First-principles data

Co2NiSi6 in P-3m1
functional: MS2
DOS within ~0.2 eV of E$_{F}$: 0.222 states/eV per atom

Pt2Mo-type VNi$_{2}$ in Immm, +1.5% strain applied along the [100] axis
functional: GGA-PBEsol
DOS within ~0.2 eV of E$_{F}$: 0.878 states/eV per atom
average Fermi velocity: 3.351 10⁵ m/s
strain energy: 1.455 meV atom⁻¹
uniaxial stress σ (positive in tension): 2.611 GPa

L12 AuAg3 in Pm-3m
functional: GGA-PBE
DOS within ~0.2 eV of E$_{F}$: 0.260 states/eV per atom
shear modulus (VRH average): 31.77 GPa
Hill-averaged Young's modulus: 86.72 GPa
stiffness matrix element C11: 126.8 GPa
stiffness matrix element C12: 96.87 GPa
stiffness matrix element C44: 52.24 GPa

α-WP$_{2}$, -1.6% strain applied along the [010] axis
functional: GGA-PBE
DOS within ~0.2 eV of E$_{F}$: 0.262 states/eV per atom

NiSi in Pmmn
functional: SCAN
DOS within ~0.2 eV of E$_{F}$: 0.254 states/eV per atom
average Fermi velocity: 6.174 10⁵ m/s

LiTi$_{3}$O$_{4}$ in Cmmm, P = 10 GPa
functional: LDA
DOS within ~0.2 eV of E$_{F}$: 0.409 states/eV per atom

half-Heusler DyPtBi
functional: r²SCAN
remark: doubtful: the result may have an error that comes from the set-up or the analysis
DOS within ~0.2 eV of E$_{F}$: 2.547 states/eV per atom
average Fermi velocity: 0.508 10⁵ m/s
spin polarisation in the vicinity of the Fermi level: -93.97 %

tetragonal TiH$_{2}$, +0.8% (001) biaxial strain
functional: rSCAN
DOS within ~0.2 eV of E$_{F}$: 0.294 states/eV per atom
average Fermi velocity: 3.061 10⁵ m/s

VReS2Te2 in P-6m2, +0.75% biaxial strain in the (0001) plane
functional: PBE+D3(BJ)
DOS within ~0.2 eV of E$_{F}$: 0.568 states/eV per atom
strain energy: 1.175 meV atom⁻¹
mean in-plane stress σ$_{∥}$ (positive = tensile): 1.446 GPa

InSbSeTe2 in Imm2
functional: SCAN
DOS within ~0.2 eV of E$_{F}$: 0.393 states/eV per atom

ScAlAs$_{2}$ in R$\bar{3}$m
functional: PW91
DOS within ~0.2 eV of E$_{F}$: 0.188 states/eV per atom
average Fermi velocity: 4.673 10⁵ m/s

TiWO$_{5}$ in Amm2
functional: PW91
DOS within ~0.2 eV of E$_{F}$: 0.077 states/eV per atom

hcp Ag
functional: GGA-PBE
DOS within ~0.2 eV of E$_{F}$: 0.284 states/eV per atom
average Fermi velocity: 13.48 10⁵ m/s
energy relative to fcc: 4.27 meV atom⁻¹

ordered Cd$_{0.5}$Hg$_{0.5}$O in P4/mmm
functional: GGA-PBE
DOS within ~0.2 eV of E$_{F}$: 0.161 states/eV per atom
average Fermi velocity: 3.454 10⁵ m/s

TiTaGe$_{2}$Si$_{2}$ in F222
functional: GGA-PBEsol
DOS within ~0.2 eV of E$_{F}$: 0.284 states/eV per atom

breithauptite (NiSb) in P63/mmc, +2% uniaxial strain along [0001], other dimensions held
functional: LAK
DOS within ~0.2 eV of E$_{F}$: 0.462 states/eV per atom
average Fermi velocity: 6.537 10⁵ m/s
strain energy: 3.502 meV atom⁻¹
uniaxial stress σ (positive in tension): 2.996 GPa

TiCoNiSi$_{3}$ in R3m
functional: GGA-PBE
DOS within ~0.2 eV of E$_{F}$: 0.470 states/eV per atom

L10 NiFe in P4/mmm
functional: GGA-PBEsol
DOS within ~0.2 eV of E$_{F}$: 0.636 states/eV per atom
average Fermi velocity: 4.566 10⁵ m/s
spin polarisation in the vicinity of the Fermi level: -31.94 %
highest spin magnetic moment among all atomic sites: 2.535 μB
experiment: Fe0.5Ni0.5 (alloy, Fm-3m): ordered moment = 2.6 μB (for Fe, neutron diffraction and magnetometry)

Co$_{4}$N in Pm$\bar{3}$m, +0.8% strain applied along the [111] axis
functional: LDA
DOS within ~0.2 eV of E$_{F}$: 1.393 states/eV per atom
spin polarisation in the vicinity of the Fermi level: -72.99 %
highest spin magnetic moment among all atomic sites: 1.848 μB
experiment: Co4N (Pm-3m): ordered moment = 1.43 μB (film, for Co, 300 K, XMCD)

L12 MnPt$_{3}$
functional: GGA-PBEsol
DOS within ~0.2 eV of E$_{F}$: 0.816 states/eV per atom
spin polarisation in the vicinity of the Fermi level: 29.80 %
shear modulus (VRH average): 107.2 GPa
Hill-averaged Young's modulus: 281.9 GPa
stiffness matrix element C11: 354.2 GPa
stiffness matrix element C12: 202.3 GPa

TiHf$_{2}$NbSi$_{4}$ in Pmmm
functional: LDA (VWN)
DOS within ~0.2 eV of E$_{F}$: 0.512 states/eV per atom

TaTe$_{2}$, 2D sheet
functional: GGA-PBE
remark: doubtful
DOS within ~0.2 eV of E$_{F}$: 0.693 states/eV per atom

Fe4O3S3 in R32
functional: GGA-PBEsol
remark: not the ground state
DOS within ~0.2 eV of E$_{F}$: 0.863 states/eV per atom
spin polarisation in the vicinity of the Fermi level: -7.77 %
highest spin magnetic moment among all atomic sites: 3.218 μB

PdNiIn$_{2}$Sn$_{4}$ in P$\bar{3}$m1
functional: vdW-DF-C09
DOS within ~0.2 eV of E$_{F}$: 0.417 states/eV per atom